Calculated properties

| Compound | Symmetry | Case | Method | Remark | Result | observed |
|---|---|---|---|---|---|---|
| SrAuBi | No. 129 | - | PET-MAD-S 1.6 (machine-learned potential) | - | mean atomic volume 30 Å^3/atom | SrAuBi (P63/mmc): volume 28.80 Å³/atom (diffraction) |
| ordered Sc2P0.5As0.5Bi | No. 10 | -3% (010) biaxial strain, out-of-plane dimension fixed | MACE-MPA-0 (machine-learned potential) | - | strain energy Es 25.64 meV per atom; average in-plane stress (tensile positive) -6.396 GPa | - |
| WCo2Al | No. 225 | - | PBEsol | - | lowest Γ-point phonon frequency excluding acoustic modes (imaginary reported as negative) 175.3 cm⁻¹ | - |
| Fe6Co | No. 166 | at 4.5 gigapascals | rVV10 | - | near-Fermi-level density of states (DOS, window half-width ≈ 0.2 eV) 0.880 states/eV per atom; spin polarization near the Fermi level 36.89 %; maximum atom-resolved spin moment 2.491 μ_B; magnetocrystalline anisotropy energy (MAE, easy axis positive) 0.003 meV per atom; MAE density (easy axis if positive) 0.045 MJ/m³; orbital moment m_orb of the most strongly magnetic element 0.047 μ_B | - |
| Co3NiGa2 | P-3m1 | - | BEEF-vdW | - | magnetization M 0.4 μ_B/atom | - |
| Cu2VCl6 | No. 146 | - | rev-vdW-DF2 | - | formation energy per atom -1.0 eV atom⁻¹ | - |
| Pt3Ni5Ge3Si5 | No. 8 | at 6 gigapascals | r2SCAN+rVV10 | - | near-Fermi-level density of states (DOS, window half-width ≈ 0.4 eV) 0.288 states/eV per atom | - |
| CClN | I4mm | at 2 GPa | HSE06+D3 | - | theoretical bandgap 6.5 eV | - |
| SrCaSe4 | P4/nbm | - | LDA | - | theoretical bandgap 0.3 eV | - |
| Na2ZnSnTe4 | No. 82 | - | PET-OMat-S (machine-learned potential) | - | bulk modulus B0 20 GPa | - |
| NiAgRu6 | No. 10 | - | r2SCAN | - | mean atomic volume 14 Å^3/atom | - |
| Mg4Zn3O7 | R-3m | R-3m order with 43% unlike pairs | BLYP | - | E − E(R-3m order, 14% unlike pairs) -4.962 meV per atom | - |
| ordered Hf0.5Zr0.5Mo2O8 | No. 5 | under biaxial strain of +1% in the (001) plane | PET-OMAD-S (machine-learned potential) | - | mean atomic volume 13 Å^3/atom | - |
| ordered Ta0.3Nb0.7 | No. 12 | under biaxial strain of +0.5% in the (010) plane | HSE06 | - | theoretical bandgap 0.0 eV | - |
| PtPdSi2 | No. 26 | - | r2SCAN | - | near-Fermi-level density of states (DOS, window half-width ≈ 0.2 eV) 0.234 states/eV per atom | - |
| LiTlTiF6 | No. 149 | under biaxial strain of -1.5% in the (0001) plane | DD-r2SCANH | - | theoretical bandgap 7.4 eV | - |
| CuScSe2 | No. 156 | - | r2SCAN | - | θD from elastic constants 296.4 K | - |
| ordered Mg0.2Hg0.2Zn0.6Se | No. 44 | - | TASK | - | harmonic mean of the directional hole effective masses 0.450 m_e | - |
| Cu5PdNi2 | No. 139 | - | r2SCAN | - | a-axis lattice constant 3.606 angstrom; lattice parameter c 14.30 angstrom; ρ 9.671 g/cm3; mean nearest-neighbour distance 2.493 angstrom | - |
| CoNiCuAl | No. 99 | in the RuNiCuAl lattice | vdW-DF-cx | - | magnetization M 0.5 μ_B/atom | - |
| RuRh2In3 | I4/mmm | - | PBEsol | - | mean atomic volume 16 Å^3/atom | - |
| ScZr2Rh4Zn | R-3m | -3% biaxial strain in the (11-20) plane | r2SCAN | - | near-Fermi-level density of states (DOS, window half-width ≈ 0.2 eV) 0.531 states/eV per atom; strain energy Es 24.38 meV per atom; average in-plane stress (tensile positive) -8.424 GPa | - |
| zircon-type ytterbium arsenate | - | +3% uniaxial strain parallel to [001] | MS2 | - | me* 0.41 m_e | - |
| Cd4ZnSTe4 | R3m | - | r2SCAN | - | harmonic mean of the directional hole effective masses 0.251 m_e; isotropic shear modulus μ (Hill approximation) 15.98 GPa; Young's modulus E in the Hill approximation 42.81 GPa; elastic modulus C11 69.09 GPa; elastic modulus C12 32.52 GPa | - |
| AuAg2Bi4 | No. 12 | - | PBEsol | - | mean atomic volume 25 Å^3/atom | - |
| Li2ZnTi3O8 | P213 | +0.8% biaxial strain in the (001) plane | HSE06 | - | theoretical bandgap 4.9 eV | - |
| rock-salt tin(II) telluride | No. 225 | uniaxial [111] strain of +1.5%, laterally clamped | LDA | - | strain energy Es 1.498 meV per atom; applied uniaxial stress (σ > 0 for tension) 0.988 GPa | - |
| AuGe4 | No. 68 | - | r2SCAN | - | maximum first-shell Ge–neighbour separation r_max 2.716 angstrom | - |
| Cu2CoI4 | No. 42 | - | r2SCAN | doubtful | me* 1.86 m_e | - |
| W4AgRhAl6 | No. 164 | - | PBEsol | - | formation energy per atom -0.1 eV atom⁻¹ | - |
| indium nitride | No. 136 | - | r2SCAN | - | isotropic shear modulus μ (Hill approximation) 47.45 GPa; Young's modulus E in the Hill approximation 126.9 GPa; elastic modulus C11 166.0 GPa; elastic modulus C12 98.76 GPa; elastic modulus C13 104.0 GPa | - |
| YAu2Al2 | I4/mmm | - | PBEsol+SOC | - | mean atomic volume 19 Å^3/atom | - |